Computed values

orthorhombic Ti₆BC₃ in Amm2, #38; r2SCAN meta-GGA; cell volume per atom 10.9 Å3/atom
tetragonal KMnP in P4/nmm, #129, pressurized to 8 GPa; DFT (PBE) (remark: not the ground state); cell volume per atom 17.5 Å3/atom [lab value: KMnP (P4/nmm) at ambient pressure: volume 22.77 Å³/atom (diffraction)]
HfZr3O8 in P-42m; DFT (PBE); cell volume per atom 11.5 Å3/atom
Sr2ZnBi2 in Ibam; r2SCAN meta-GGA; cell volume per atom 33.8 Å3/atom
trigonal copper(I) gallium oxide in P3m1, #156; DFT (PBE); cell volume per atom 12.7 Å3/atom [lab value: CuGaO2 (R-3m): volume 11.32 Å³/atom (diffraction)]
monoclinic SnSi₂ in C2/m, #12; GFN1-xTB (tight binding); cell volume per atom 24.9 Å3/atom
orthorhombic ordered Mg₀.₂₅Cd₀.₇₅O in Amm2, #38; r2SCAN meta-GGA; cell volume per atom 15.9 Å3/atom
Zr6CN3 in R3, +1.5% uniaxial strain along [0001]; PET-OMAD-S (machine-learned potential); cell volume per atom 14.4 Å3/atom
trigonal Ga₃P₂As in P3m1, #156; PBE+D3; cell volume per atom 21.5 Å3/atom
trigonal HfSnS₄ in P3̄m1, #164; PBE+D3(BJ); cell volume per atom 22.0 Å3/atom
ZrSiO4 in I41/amd, -1.5% biaxial strain in the (100) plane; rigid-ion Morse (force field); cell volume per atom 10.7 Å3/atom [lab value: unstrained ZrSiO4 (I41/amd): volume 10.88 Å³/atom (diffraction)]
orthorhombic HfNbO₄ in Pmn2₁, #31; MACE-MPA-0 (machine-learned potential); cell volume per atom 20.5 Å3/atom